DFT results

r2SCAN meta-GGA gives In2Sc2C (R-3m) a volume of 20.2 Å³ per atom.

r2SCAN meta-GGA gives orthorhombic TiCdO3 (Pnma) (-0.8% uniaxial strain parallel to [001]) a volume of 11.0 Å³ per atom. In experiments on unstrained TiCdO3 (Pna21), the volume is 11.03 Å³/atom (diffraction).

TM predicts that BC8 Si has a volume of 17.7 Å³ per atom. In the lab, it shows a volume of 18.26 Å³/atom (diffraction).

rev-vdW-DF2 gives VTiTaC3 (Imm2) a volume of 10.0 Å³ per atom.

DFT (PBEsol) predicts that MoWO6 (R3m) (under biaxial strain of -1% in the (0001) plane) has a volume of 13.8 Å³ per atom.

CHGNet 0.3.0 (machine-learned potential) predicts that beta1-Cu3Al (Fm-3m) has a volume of 12.4 Å³ per atom.

HSE06 hybrid DFT gives Cs4Se2TeS3 (P1) (P1 configuration, 25% heteroatomic pairs) a volume of 39.5 Å³ per atom.

DFT (PBEsol) predicts that Hf3SiC (Cmcm) (under biaxial strain of -0.8% in the (001) plane) has a volume of 15.9 Å³ per atom.

r2SCAN meta-GGA gives FePO4 (I4_1/a) (P = 6 GPa) a volume of 8.9 Å³ per atom. Experimentally, FePO4 (P3121) at ambient pressure has a volume of 13.94 Å³/atom (diffraction).

MACE-MPA-0 (machine-learned potential) gives Cd5Ir2Ba (Immm) a volume of 24.7 Å³ per atom.

r2SCAN meta-GGA predicts that WMoN4 (P-6m2) (under biaxial strain of +1% in the (11-20) plane) has a volume of 9.7 Å³ per atom.

PET-OMAD-S (machine-learned potential) gives cotunnite (PbCl2) (Pnma) a volume of 25.6 Å³ per atom. Experimentally, PbCl2 (Pnma) has a volume of 25.91 Å³/atom (diffraction).

GFN1-xTB (tight binding) predicts that TiO2(B) (C2/m) has a volume of 10.6 Å³ per atom. Experimentally, TiO2 (P42/mnm) has a volume of 10.41 Å³/atom (diffraction).

MACE-MPA-0 (machine-learned potential) predicts that AlGaSb2 (Cm) has a volume of 29.8 Å³ per atom.

DFT-LDA gives NiFe2W (P4/mmm) (under biaxial strain of -0.8% in the (001) plane) (remark: doubtful) a volume of 11.0 Å³ per atom.

r2SCAN+rVV10 gives C2GeSi (R3m) (-2% biaxial strain in the (0001) plane) a volume of 11.5 Å³ per atom.